Simulation summary

cesium cobalt nickel fluoride (Cs<sub>3</sub>Co<sub>2</sub>NiF<sub>9</sub>) (Cm, monoclinic) was studied in PBE+U, where its volume equals 17.3 Å³ per atom.

zirconium tantalum niobium nitride (ZrTa<sub>2</sub>Nb<sub>3</sub>N<sub>6</sub>) (Cm, monoclinic) was studied in PET-MAD-S 1.6 (machine-learned potential), where its volume equals 10.9 Å³ per atom.

Within r²SCAN, ZrIr (Pm-3m) is found to have a volume of 17.9 Å³ per atom. Measurements on ZrIr (Pm-3m) find a volume of 18.26 Å³/atom (diffraction).

hafnium tin selenide (HfSnSe<sub>4</sub>) (P-3m1, trigonal) (under 3 GPa pressure) was studied in CHGNet 0.3.0+D3(BJ) (machine-learned potential), where its volume equals 22.9 Å³ per atom.

KNaTaNbO<sub>6</sub> (Pmmm, orthorhombic) was studied in MACE-MPA-0 (machine-learned potential), where its volume equals 13.0 Å³ per atom.

Within PW91, TlNa<sub>2</sub> intermetallic (P6/mmm, hexagonal) is found to have a volume of 29.8 Å³ per atom. Experiment gives TlNa2 (C2221) a volume of 30.14 Å³/atom (diffraction).

Within PET-MAD-S 1.6 (machine-learned potential), magnesium tin antimonide (Mg<sub>14</sub>SnSb) (Amm2, orthorhombic) (+1.2% (001) biaxial strain) is found to have a volume of 23.2 Å³ per atom.

Within AM05, WC-type NbN (P-6m2, hexagonal) is found to have a volume of 10.8 Å³ per atom. In the lab, it shows a volume of 10.44 Å³/atom (diffraction).

titanium sulfide (TiS) (P-6m2, hexagonal) (+2% uniaxial strain parallel to [0001]) was studied in PET-OMAD-S (machine-learned potential), where its volume equals 14.4 Å³ per atom. In experiments on unstrained TiS (R-3m), the volume is 14.86 Å³/atom (diffraction).

BaCaZrNbO<sub>6</sub> (F-43m, cubic) was studied in SevenNet-l3i5 (machine-learned potential), where its volume equals 14.4 Å³ per atom.

Within MACE-MPA-0 (machine-learned potential), calcium aluminum hafnium oxide (CaAl<sub>2</sub>HfO<sub>6</sub>) (R32, rhombohedral) (under 6 GPa pressure) is found to have a volume of 9.8 Å³ per atom.

Within PET-MAD-S 1.6 (machine-learned potential), KI (Fm-3m) (-1% uniaxial strain along [110]) is found to have a volume of 44.1 Å³ per atom. Measurements on unstrained KI (Fm-3m) find a volume of 43.78 Å³/atom (diffraction).

Within PET-OMat-S (machine-learned potential), Ti<sub>6</sub>Co<sub>3</sub>Al<sub>7</sub> intermetallic (Pmm2, orthorhombic) is found to have a volume of 14.7 Å³ per atom.

lanthanum lutetium oxide (LaLuO<sub>3</sub>) (P3m1, trigonal) (+2.4% (0001) biaxial strain) was studied in GGA-PBE, where its volume equals 15.0 Å³ per atom.

Within SevenNet-0+D3(BJ) (machine-learned potential), trigonal W2SSeTe2 (No. 156) is found to have a volume of 21.5 Å³ per atom.

Within GGA-PBE, 3C-SiC (F-43m) (-0.5% uniaxial strain along [001]) is found to have a volume of 10.5 Å³ per atom. As measured, unstrained SiC (F-43m) has a volume of 10.35 Å³/atom (diffraction).

hafnium zirconium tantalum oxide (Hf<sub>2</sub>ZrTaO<sub>8</sub>) (Pmm2, orthorhombic) (-0.5% (001) biaxial strain) was studied in GGA-PBE, where its volume equals 11.1 Å³ per atom.

Within DFT-LDA, tantalum niobium nitride (TaNbN<sub>2</sub>) (Pmm2, orthorhombic) (ordered Pmm2 structure with 33% unlike-atom pairs) is found to have a volume of 10.5 Å³ per atom.

Ca<sub>6</sub>SiGeO<sub>2</sub> (Imm2, orthorhombic) was studied in GGA-PBE, where its volume equals 21.2 Å³ per atom.

Ga<sub>5</sub>P<sub>4</sub>As (R3m, rhombohedral) was studied in DFT-LDA, where its volume equals 20.4 Å³ per atom.

Within AM05, rutile-type WO<sub>2</sub> is found to have a volume of 10.9 Å³ per atom. As measured, WO2 (P21/c) has a volume of 11.09 Å³/atom (diffraction).

Within Tersoff (force field), wurtzite GaN (+3% (0001) biaxial strain) is found to have a volume of 11.9 Å³ per atom. As measured, unstrained GaN (P63mc) has a volume of 11.52 Å³/atom (diffraction).

Within PET-MAD-S 1.6 (machine-learned potential), beta-tridymite SiO2 (P63/mmc) (+1.6% biaxial strain in the (10-10) plane) is found to have a volume of 17.2 Å³ per atom. Experiment gives unstrained SiO2 (P63/mmc) a volume of 15.23 Å³/atom (diffraction).

As (Pm-3m) was studied in PET-OMat-S (machine-learned potential), where its volume equals 20.4 Å³ per atom. As measured, As (R-3m) has a volume of 21.30 Å³/atom (4 K, diffraction).

Within GGA-PBEsol, Ti2WNbO8 (No. 6) (+3.6% biaxial strain in the (100) plane) is found to have a volume of 11.1 Å³ per atom.

antiperovskite MnFe<sub>3</sub>N was studied in DFT-LDA, where its volume equals 10.3 Å³ per atom.

Within GGA-PBEsol, iron osmium bismuth iodide (FeOsBi<sub>2</sub>I<sub>2</sub>) (P2/m, monoclinic) (+3% (100) biaxial strain) is found to have a volume of 24.6 Å³ per atom.

Within GGA-PBEsol, Hf3Ti2Ge3 (P63/mcm) is found to have a volume of 17.2 Å³ per atom.

Within GGA-PBE, SnWO5 (I4mm) is found to have a volume of 19.1 Å³ per atom.

zirconium cobalt arsenide (ZrCoAs) (P-42m, tetragonal) was studied in GGA-PBE, where its volume equals 17.3 Å³ per atom.

SrLa intermetallic (Cmmm, orthorhombic) was studied in GGA-PBEsol, where its volume equals 41.3 Å³ per atom.

Within rev-vdW-DF2, Sn<sub>3</sub>GeO<sub>4</sub> (P2<sub>1</sub>, monoclinic) (-2% (010) biaxial strain) is found to have a volume of 17.6 Å³ per atom.